Formula & Symmetry & System & observed & Theory & Remark & Result \\
\hline
ordered Mg$_{0.5}$Cd$_{0.5}$SnSe$_2$ & Cmmm & - & - & PBE & - & volume 25 Å³ per atom \\
Al$_2$SiO$_5$ & Cmcm & - & Al2SiO5 (Pnma): band gap 9.1 eV (single crystal, XPS valence edge plus core-level electron energy loss onset) & PBE0@PBE & - & calculated smallest direct gap 8.399 eV \\
modified-fluorite RuO$_2$ & - & - & bulk modulus 399 GPa (cubic Pa-3) & vdW-DF-C09 & - & bulk modulus 318 GPa \\
Li$_6$CSe & P-6m2 & under 6 GPa & - & PBEsol & doubtful & volume 11 Å³ per atom \\
BiSbS$_3$ & - & 2D sheet & - & GLLB-SC & - & calculated smallest direct gap 2.058 eV \\
Cr$_3$Ge & Pm-3m & (111) plane strained biaxially by -2.25% & unstrained Cr3Ge (A15, Pm-3n): band gap 0 eV (a metal, no gap) & PBEsol+SOC & - & calculated band gap 0.0 eV \\
Sb$_2$Se$_3$ & - & 2D sheet, uniaxial strain of +4% parallel to the shortest primitive vector & - & PBEsol & - & calculated band gap 0.5 eV \\
InAlPAs & R3m & +2% biaxial strain in the (0001) plane & - & GFN1-xTB (tight binding) & without LO-TO splitting & highest zone-center phonon 349 cm⁻¹ \\
Be$_3$CS & P3m1 & (0001) plane strained biaxially by -2.4% & - & PBE+D2 & - & calculated smallest direct gap 2.268 eV \\
SnSi$_2$ & I4/mmm & - & - & PBEsol & - & lattice constant a 3.335 Å; lattice constant c 10.16 Å; density 5.138 g/cm³; mean distance to the nearest neighbour 2.670 Å; shortest distance from Si to its first shell of neighbours 2.515 Å; longest distance from Si to its first shell of neighbours 2.515 Å \\
CoPd$_5$I$_2$ & - & 2D sheet & - & PET-OMat-S (machine-learned potential) & - & formation energy -0.1 eV per atom \\
ZrTi2Nb2N5 & R3m & - & - & AM05 & - & density of states within about 0.2 eV of the Fermi level 0.437 states/eV per atom \\
MgVPI & P4/mmm & - & - & PBEsol & - & magnetic moment 0.0 μB per atom \\
CdMgSSe & P3m1 & +0.5% biaxial strain in the (11-20) plane & - & PBE & - & lattice constant a 4.225 Å; lattice constant c 13.76 Å; density 3.888 g/cm³; mean distance to the nearest neighbour 2.566 Å; shortest distance from Cd to its first shell of neighbours 2.569 Å; longest distance from Cd to its first shell of neighbours 2.639 Å \\
ScIn$_2$N$_3$ & Cmc2$_1$ & - & - & MACE-MPA-0 (machine-learned potential) & - & volume 16 Å³ per atom \\
Ti3Mo3Cu7 & R3m & - & - & PBEsol & - & volume 13 Å³ per atom \\
TiCrB$_3$ & Cmcm & - & - & PBEsol & - & magnetic moment 0.2 μB per atom \\
Ti$_3$VO$_8$ & C222 & - & - & r2SCAN & - & magnetic moment 0.1 μB per atom \\
fluorite-type PtAl$_2$ & - & +2% equibiaxial strain in (001), other strain components zero & - & PET-OMAD-S (machine-learned potential) & - & lowest optical phonon at the zone centre (negative if imaginary) 217.3 cm⁻¹ \\
TaNb2WGe4 & R3m & - & - & PBE & - & density 9.719 g/cm³; mean distance to the nearest neighbour 2.587 Å; lattice constant a 3.723 Å; lattice constant c 35.93 Å; mean distance from the Ge site to its 6 nearest neighbours 2.620 Å \\
cubic Cs$_2$AgSbCl$_6$ & - & - & a = 10.664 Å (213 K, diffraction) & PBEsol & - & lattice constant a 10.57 Å; density 3.987 g/cm³; mean distance to the nearest neighbour 2.859 Å; shortest distance from Cs to its first shell of neighbours 3.736 Å; longest distance from Cs to its first shell of neighbours 3.736 Å \\
ZrHfO4 & P-4m2 & - & - & SevenNet-0 (machine-learned potential) & - & formation energy -3.4 eV per atom \\
Co$_4$NiGe & P-6m2 & under 5 GPa & - & PBEsol & - & volume 11 Å³ per atom \\
MoPdSi & F-43m & - & - & PBEsol & - & magnetic moment 0.5 μB per atom \\